Computed values

PBEsol gives AlGa3As3N in No. 25 (in the unit cell of Ga3AlP3N) a softest optical mode frequency at q = 0 (negative if unstable) of 52.98 1/cm.
HSE12s+SOC predicts that CuLuGe in No. 194 (in the unit cell of LuCuSi) has a computed E_g of 0.00 eV.
r²SCAN gives AlSb in No. 216 a mean phonon thermal conductivity κ_ph at a temperature of 300 K of 60.97 W m⁻¹ K⁻¹ and a κ_l,avg (300 K, no isotope scattering) of 64.31 W m⁻¹ K⁻¹. Experimentally, AlSb (F-43m) has a thermal conductivity of 57 W/(m K) (300 K, handbook value).
r²SCAN predicts that Pb2CdS3 in Immm (+4.5% biaxial strain in the (001) plane) has an energy relative to the unstrained structure of 31.96 meV/atom and an average in-plane stress (σ_xx + σ_yy)/2 (tensile > 0) of 4.418 GPa.
SOGGA predicts that ZrSnCl6 in No. 148 has a shear modulus (VRH average) of 10.00 GPa, a Young's modulus (Voigt–Reuss–Hill average) of 24.66 GPa, a second-order elastic constant C11 of 27.05 GPa, a second-order elastic constant C12 of 4.72 GPa and a second-order elastic constant C13 of 11.76 GPa.
PBEsol gives Al2CaSrSi2O8F2 in No. 5 (-2.25% biaxial strain parallel to (010), zero out-of-plane strain) an energy relative to the unstrained structure of 10.92 meV/atom and an average in-plane stress (σ_xx + σ_yy)/2 (tensile > 0) of -7.374 GPa.
rigid-ion Morse (force field) predicts that wurtzite ZnO in P63mc (-2.4% biaxial strain in the (10-10) plane) has a volume of 11.4 Å^3/atom. As measured, unstrained ZnO (P63mc) has a volume of 11.90 Å³/atom (293 K, diffraction).
PBEsol gives CaSr3O4 in No. 65 a volume of 16.0 Å^3/atom.